DFT results

r2SCAN run on tetragonal TiGeSe (space group P4/nmm, no. 129), ε_[100] = +0.5%, uniaxial finished: V/N = 17.1 Å³ per atom
EAM (force field) run on tetragonal Cu2Ag (space group I4/mmm, no. 139) finished: V/N = 14.0 Å³ per atom
PBEsol run on A15 V3Au (space group Pm-3n), -2% uniaxial strain along [110] finished: V/N = 13.8 Å³ per atom [experiment: unstrained V3Au (Pm-3m): volume 15.57 Å³/atom (diffraction)]
optPBE-vdW run on monoclinic C5H4N2Se2 (space group P21/m, no. 11), external pressure of 1 GPa finished: V/N = 11.7 Å³ per atom